First-principles data

Cu2HfS3(100) surface (P2_1/m), 12.1 Å slab / hybrid DFT (HSE06) / calculated lowest direct bandgap: 1.488 eV
Pb2Sn2S3Se(10-10) surface (R-3m), 3.6 Å slab / SOGGA / calculated lowest direct bandgap: 0.398 eV
Mg2Zn3S3Te2 (R3m) / HSEsol / calculated lowest direct bandgap: 1.447 eV
RbLiWO4 (I-4) / DFT (PBEsol) / calculated lowest direct bandgap: 4.966 eV
WMoS3Te (Pm), sheet, 1-layer / HSE06+D3 / calculated lowest direct bandgap: 1.988 eV
Pb3Sn2Se5(11-20) surface (R-3m), 8.5 Å slab / HSE12 / calculated lowest direct bandgap: 1.661 eV
MgBeZn2O4(100) surface (I-42m), 8.8 Å slab / DFT (PBEsol) / calculated lowest direct bandgap: 0.814 eV
AgGaOS (P2_1/c) / hybrid DFT (HSE06) / calculated lowest direct bandgap: 1.885 eV
InGa2P2Sb(010) surface (Imm2), 8.2 Å slab / HLE16 / calculated lowest direct bandgap: 0.826 eV
MgCdSe2 (Cm) / r2SCAN+rVV10 / calculated lowest direct bandgap: 2.022 eV
Rb2AgCoCl6(10-10) surface (P-3m1), 17.8 Å slab / hybrid DFT (HSE06) / calculated lowest direct bandgap: 2.748 eV
RbSnCl2I(001) surface (P2_1/m), 8.2 Å slab / hybrid DFT (HSE06) / calculated lowest direct bandgap: 3.051 eV
Ga4AlN3P2(100) surface (C2), 11.5 Å slab / HISS / calculated lowest direct bandgap: 1.413 eV
aluminum selenide (Al2Se3) (Imm2), (110) surface plane, 18.1 Å slab / hybrid DFT (HSE06) / calculated lowest direct bandgap: 2.990 eV [lab value: bulk Al2Se3 (wurtzite, P63mc): band gap 3.1 eV (298 K)]
Cs2BaCd2O4 (C2/m), (010) surface, 5.9 Å film / DFT (PBEsol) / calculated lowest direct bandgap: 1.797 eV
strontium orthostannate (Sr2SnO4) (Cmce), (110) surface plane, 13.0 Å slab / HISS / calculated lowest direct bandgap: 4.888 eV [lab value: bulk Sr2SnO4 (Cmce): optical gap 4.6 eV (roughly, at an unstated temperature, by optical absorption)]
Cd3Hg2SeTe4(11-20) surface (R3m), 6.8 Å slab / hybrid DFT (HSE06) / calculated lowest direct bandgap: 1.848 eV
Bi2In2Sb2Te9 (C2/m) / HSE06+D3(BJ) / calculated lowest direct bandgap: 0.622 eV
MgBiO3 (R-3) / DFT (PBEsol) / calculated lowest direct bandgap: 1.040 eV
In5P4Sb, (010) film, ~11 Å slab cut parallel to the {110} planes of the cubic parent structure / DFT (PBEsol) / calculated lowest direct bandgap: 0.460 eV
boron monoselenide (BSe) (P-3m1) / LDA+SOC / calculated lowest direct bandgap: 2.925 eV
AgBr, (110) film, about 14 Å thick, with Na for the outermost Ag / revTPSS / calculated lowest direct bandgap: 1.640 eV
Hf3S4Se2 (P31m), sheet, 2 layers thick / rev-vdW-DF2 / calculated lowest direct bandgap: 1.602 eV
Y2CrMoCSi2(010) surface (Cm), 3.7 Å slab / hybrid DFT (HSE06) (remark: doubtful) / calculated lowest direct bandgap: 0.246 eV